Computed values

At the PET-OMat-S (machine-learned potential) level, orthorhombic AgCNS (biaxially strained by +1% in the (001) plane) shows an average volume per atom of 22 Å^3/atom. Experiment gives unstrained AgCNS (Pnnm) a volume of 20.16 Å³/atom (diffraction). At the GGA-PBEsol level, rhombohedral OsTlI6 (R-3m) shows a formation energy from the elements of -0.2 eV per atom. At the GGA-PBEsol level, tetragonal LuCuSn2 (P4/nmm) (remark: doubtful) shows a D(E) averaged from about 0.2 eV below to about 0.2 eV above EF of 0.361 states/eV per atom. At the SevenNet-l3i5 (machine-learned potential) level, triclinic MgCu2SiSSe3 (P1) (ordered P1 structure with 50% unlike-atom pairs) shows a bulk modulus B of 63 GPa. At the GGA-PBEsol level, CsYHgSe3 (Cmcm) (+1.5% uniaxial strain along [010], other dimensions held) shows an average electron effective mass of 0.21 m_0. According to GGA-PBEsol, monoclinic La2Au2Cu (C2/m) has an average volume per atom of 23 Å^3/atom. According to r²SCAN, LaPdSi2 (Cmcm) (+2.25% biaxial strain in the (001) plane, other dimensions held) has a mean nearest-neighbour (NN) spacing of 2.668 Å, a shortest Si–neighbor distance in the first coordination shell of 2.456 Å and a first-shell Si bond distance (max.) of 2.521 Å. According to HSE06, cubic PuRh3 (Pm-3m) (biaxially strained by +3% in the (110) plane) has a theoretical E_gap of 0.0 eV. In the lab, unstrained PuRh3 (AuCu3 type, Pm-3m) shows a band gap of 0 eV (metallic, no gap). At the HSE06 level, trigonal SrSiNbVO8 (P3) shows a theoretical minimum direct band gap of 4.633 eV. According to HSE06, rhombohedral Ba2LaRuO6 (R-3) ([1-100] axis strained uniaxially by +1.6%) has a net magnetization of 0.3 Bohr magnetons per atom. According to PET-OMAD-S (machine-learned potential), tetragonal Pb4HgSeTe4 (I4mm) (remark: without LO-TO splitting) has an ω_max(Γ) of 115 1/cm. According to r²SCAN, trigonal GeSi5 (P-3m1) ([0001] axis strained uniaxially by +2%) has an average volume per atom of 21 Å^3/atom. At the GW (G₀W₀@r2SCAN) level, a sheet of Sn2SeTe shows a theoretical minimum direct band gap of 1.678 eV. At the LDA level, triclinic C18H10Cl2O2S2 (P-1) ([100] axis strained uniaxially by -3.6%) (remark: doubtful) shows an average electron effective mass of 6.51 m_0. According to mBJ, monoclinic SrBiO3 (C2/m) has a median photon energy hν for optical transitions of 4.060 eV. According to GGA-PBEsol, trigonal Pb2BO3Br (P321) has an εs of 13. At the r²SCAN level, tetragonal PuOs2Si2 (I4/mmm) shows a formation energy from the elements of -0.7 eV per atom. According to LDA, CdAl2Se4 (I-4) (on the lattice of CdAl2S4) has an average electron effective mass of 0.22 m_0. At the GGA-PBEsol level, triclinic Mg4SiGe3P2As6 (P1) ([001] axis strained uniaxially by +0.75%) shows a hole conductivity effective mass (directional harmonic mean) of 0.198 m_0, a strain energy per atom of 0.252 meV/atom and a uniaxial stress (tension positive) of 0.465 GPa. At the rMS-RPBEl level, beta-Be3N2 shows an average volume per atom of 7 Å^3/atom. Measurements on Be3N2 (Ia-3) find a volume of 6.75 Å³/atom (diffraction). According to HSEsol, rock-salt RbF (Fm-3m) ([110] axis strained uniaxially by -2%) has a theoretical E_gap of 7.6 eV. When unstrained RbF (Fm-3m) is measured, the band gap is 10.4 eV. At the MACE-MPA-0 (machine-learned potential) level, cubic Na3SbO4 (P-43n) shows an average volume per atom of 16 Å^3/atom. Experiment gives Na3SbO4 (P2/c) a volume of 12.21 Å³/atom (diffraction). According to MGGAC, Nb2ZrSeTe5 (P3m1) (+2.4% biaxial strain in the (0001) plane) has a D(E) averaged from about 0.2 eV below to about 0.2 eV above EF of 0.650 states/eV per atom. According to r²SCAN, orthorhombic MgNb2S4 (Imm2) (at 4 GPa) has a theoretical minimum direct band gap of 0.749 eV.